Simulation summary

[DFT-PBEsol] Al3 As8 Ga2 In3 in Pm (remark: doubtful: it includes the strain energy of another functional's geometry): energy of mixing from In3Ga5As8 and In3Al5As8 in the Amm2 structure = 0.415 meV/atom
[r2SCAN+rVV10] Bi1 Sb1 Sn1 Te4 in R-3m: lattice constant a = 4.372 Å, lattice constant c = 84.64 Å, density = 6.825 g/cm³, mean distance to the nearest neighbour = 3.075 Å, mean spacing of the layers = 14.11 Å
[MACE-MPA-0 (machine-learned potential)] ordered Mg₀.₅Zn₀.₅O in Pm: formation energy = -2.16 eV per atom
[DFT (r2SCAN)] C1 Hf1 N2 Ti2 in P3m1, with +1% equibiaxial strain applied parallel to (0001): density of states within about 0.4 eV of the Fermi level = 0.342 states/eV per atom
[DFT (r2SCAN)] Al2 Co1 Ru1 in P4/mmm, neutral Ru vacancy (V_Ru), 32-atom supercell: density of states within about 0.4 eV of the Fermi level = 0.479 states/eV per atom
[DFT-PBEsol] Cd1 Pb1 Se1 Sn1 Te2 in Cm: calculated band gap = 0.00 eV
[DFT-PBEsol] beta-WP₂, (010) slab, film thickness 11.1 Å: density of states within about 0.2 eV of the Fermi level = 0.380 states/eV per atom
[rev-vdW-DF2] As1 Co1 I1 Ni1 in P3m1, two-dimensional (2D) nanosheet, 1-layer slab: mean distance to the nearest neighbour = 2.334 Å, height between the outermost atoms = 3.501 Å, lattice constant a = 3.744 Å
[DFT-PBE] In2AlP2As in P3m1, (11-20) surface, 6.2 Å film: ionization potential = 5.33 eV
[DFT-PBEsol] Ag5 Co4 Sn3 in P3m1: net magnetic moment = 0.35 μB per atom
[MACE-MPA-0 (machine-learned potential)] TaSbNbAsO10 in Amm2: volume = 16.5 Å³ per atom
[rigid-ion Morse (force field)] Mg3ZnGe2O8 in P-3m1: elastic constant C44 = 52.83 GPa, highest zone-centre vibration of the computed cell = 880.0 cm⁻¹, Poisson's ratio (Hill average) = 0.348, longitudinal speed of sound in a polycrystal = 6.006 km/s, transverse speed of sound in a polycrystal = 2.898 km/s, elastic Debye temperature = 432.3 K
[AM05] O8 Si2 Ta1 Y1 in I-4, neutral Si vacancy (V_Si) (site 1 of 2), 24-atom supercell: calculated widest gap near the Fermi level = 2.665 eV, calculated gap between filled and empty levels = 0.000 eV
[DFT (r2SCAN)] W2MoGeSi5 in Cm, (010) surface, 6.8 Å film (remark: doubtful: it includes the strain energy of another functional's geometry): surface energy = 2.26 J/m²
[MACE-MPA-0 (machine-learned potential)] CdZnSe2 in P3m1, (11-20) surface, 4.2 Å film: surface energy = 0.19 J/m²
[DFT-PBE] CaMg2S3O12 in P63/m: calculated widest gap near the Fermi level = 5.648 eV, calculated gap between filled and empty levels = 5.648 eV
[DFT-PBEsol] Al3 Ni5 Zn2 in P4/mmm: density of states within about 0.4 eV of the Fermi level = 0.490 states/eV per atom
[WC] Rb2CdHgF6 in Fm-3m: volume = 18.0 Å³ per atom
[MACE-MPA-0+D3(BJ) (machine-learned potential)] Bi2 S1 Sb2 Se1 Te4 in Cm: bulk modulus = 37 GPa
[HSE06+D3(BJ)-ATM] beta-InSe in P63/mmc, sheet, 2 layers: calculated band gap = 1.84 eV [measured: InSe (P63/mmc): band gap = 1.34 eV (as the energy of the lowest free exciton, at 17 K, by optical absorption, on a single crystal)]
[PBE+U] Ag1 Cu3 O2 in R-3m, (0001) slab, film thickness 12.3 Å (remark: doubtful: it includes the strain energy of another functional's geometry): surface energy = 0.24 J/m²
[r2SCAN+SOC] Mo2 Re1 S8 Ti1 in Pmm2, Se replacing S (Se_S) (next to 2 Mo and 1 Ti), on 1 of 16 sublattice sites (remark: doubtful: it includes the strain energy of another functional's geometry): substitution energy = 0.37 eV
[RPBE] cubic ReO₃, W replacing Re (W_Re), on 1 of 8 sublattice sites (remark: doubtful): substitution energy = -2.11 eV
[DFT-PBEsol] Au1 Ni1 O2 in P-4m2, Cl replacing O (Cl_O) (next to 4 Ni), x_Cl = 6.25%: lattice constant a = 2.966 Å, lattice constant c = 11.16 Å, mean distance from the doped site to its 4 nearest neighbours = 2.091 Å, change in volume per atom = 4.074 %